First-principles data

With PBEsol, we obtain for ZnSnO3 (space group R32, rhombohedral) (at p = 2.5 GPa) an atomic volume of 11.3 Å^3/atom.

Calculations on HfZr2SiO8 (space group C222) with HSE06 yield a calculated electronic band gap of 5.02 eV.

With MS2, we obtain for TiAg (space group P-6m2, hexagonal) (at p = 7.5 GPa) a density of states within about 0.2 eV of the Fermi energy of 1.196 states/eV per atom and a Fermi velocity averaged over the Fermi surface of 2.823 10⁵ m/s.

Calculations on ordered GaTe0.5Se0.5 (space group P-6m2, hexagonal) (biaxially strained by +2.4% in the (0001) plane) with PBE+D3(BJ) yield an elastic strain energy of 7.898 meV per atom and an average of the two in-plane principal stresses (tension taken as positive) of 1.919 GPa.

Calculations on Sn4S5Se3 (space group Cm) (-0.5% biaxial strain in the (001) plane) with PBE0@PBE yield a calculated minimum direct band gap of 1.883 eV. Experimentally, unstrained SnS1.25Se0.75 (alloy, P-3m1) has an optical gap of 1.71 eV (300 K, piezoreflectance).

Calculations on K2TaBiO6 (space group P4/mmm) with r2SCAN yield a lowest Γ-point phonon frequency excluding acoustic modes (imaginary reported as negative) of -129.7 cm⁻¹.

With PET-OMat-S (machine-learned potential), we obtain for CdZn2Te3 (space group C222, orthorhombic) an atomic volume of 28.4 Å^3/atom.

With PBEsol, we obtain for ordered Zr0.25Hf0.75Si (space group Pmm2, orthorhombic) (remark: doubtful) a density of states within about 0.2 eV of the Fermi energy of 0.468 states/eV per atom.